Computed values

Compound  Space group  System  measured  Theory  Remark  Result
Mo3 Se8 Ta1  P-6m2, No. 187  +1.6% biaxial (0001) strain at constant perpendicular cell length  -  LDA+SOC  -  DOS within ~0.4 eV of EF 0.202 states/eV per atom
Fe1 Li1 O2  I41/amd, No. 141  moments aligned ↑↑↓↓  -  DFT-r2SCAN  doubtful  energy relative to the FM-initialized state 7.114 meV per Fe atom
Fe1 Mn3 Ni4  I4/mmm, No. 139  -  -  DFT-PBEsol  -  DOS within ~0.2 eV of EF 0.996 states/eV per atom; spin polarisation near the Fermi level -31.20 %; maximum local spin moment 3.299 μB
Ge4 Ni1 Ru1 Y2  Amm2, No. 38  -  -  DFT (LDA)  doubtful: it includes the strain energy of another functional's geometry  formation enthalpy -0.70 eV/atom
Bi1 In1 Sn1  Pnma, No. 62  -  -  DFT-PBEsol  -  DOS within ~0.4 eV of EF 0.481 states/eV per atom
Ga1 N1  P42/mnm, No. 136  -  Ga1 N1 (wurtzite, P63mc): bulk modulus = 210 GPa (300 K, adiabatic, from the measured elastic constants)  GFN1-xTB (tight binding)  -  incompressibility 90 GPa
Nb2 Pt1  P4/nmm, No. 129  -  Nb2 Pt1 (P42/mnm): band gap = 0 eV (a metal, no gap)  DFT-HSE06  -  computed electronic band gap 0.00 eV
F4 Si1  C2/c, No. 15  -  F4 Si1 (I-43m): volume = 15.83 Å³/atom (diffraction)  DFT (LDA)  -  cell volume per atom 10.7 Å³/atom
Co1 Si1 Ti1  Pnma, No. 62  +2% strain applied along the [100] axis  -  DFT-PBEsol  doubtful: two programs disagree under PBEsol  imaginary part of the refractive index at 589 nm 3.527
C2 La1  Fm-3m, No. 225  in the LaN2 lattice  unstrained C2 La1 (phase not stated): band gap = 0 eV (a metal, no gap)  HSEsol  -  computed electronic band gap 0.00 eV
NaAuC2  P4/mmm  -  -  DFT-HSE06  -  cell volume per atom 18.7 Å³/atom
Hg1 S6 Se2 Zn7  P3m1, No. 156  -  -  PBEsol+U  -  computed electronic band gap 0.95 eV
Mg2ZnHgSe4  Cm  -  -  DD-PBE0  -  computed electronic band gap 1.94 eV
Ge2 Ni7 V1  I4/mmm, No. 139  -  -  DFT-r2SCAN  -  length of lattice vector a 3.563 Å; c-axis lattice parameter 19.32 Å; ρ_calc 8.219 g/cc; mean nearest-neighbour (NN) spacing 2.388 Å; minimum first-shell distance around Ni 2.350 Å; largest Ni–ligand distance in the first coordination shell 2.520 Å
Pt2 S2 Se1 Sn1  C2/m, No. 12  -  -  DFT-HSE06  -  formation enthalpy -0.49 eV/atom
O12 Se4 Sn1 Ti1  P-1, No. 2  -  -  DFT-r2SCAN  -  formation enthalpy -1.42 eV/atom
W11Ru  Immm  -  -  SOGGA  -  computed electronic band gap 0.00 eV
Tl1 Zr5  P-62m, No. 189  -  -  RPA@r²SCAN  -  formation enthalpy -0.04 eV/atom
Sb1 Sc1 Y1  I4/mmm, No. 139  -  -  DFT-r2SCAN  -  cell volume per atom 25.8 Å³/atom
C8H18As2O4  C2/m  -  -  rVV10  -  cell volume per atom 10.5 Å³/atom
Be1 Mn1 O2  I-42d, No. 122  -  -  PET-OMat-S (machine-learned potential)  not the ground state; without LO-TO splitting  highest Γ-point phonon frequency 673 1/cm
Fe2P-type Pd2Si  -  (10-10)-plane biaxial strain: -2%  unstrained Pd2Si (P-62m): volume = 13.94 Å³/atom (diffraction)  DFT-HSE06  -  cell volume per atom 13.8 Å³/atom
ordered TiSe1.25S0.75  Pm, No. 6  -  -  rVV10  -  DOS within ~0.4 eV of EF 0.338 states/eV per atom
Cd2 Mg4 S5 Se1  P3m1, No. 156  shear strain of +4.5% between the [11-20] and [0001] directions  -  WC  -  computed direct band gap 1.200 eV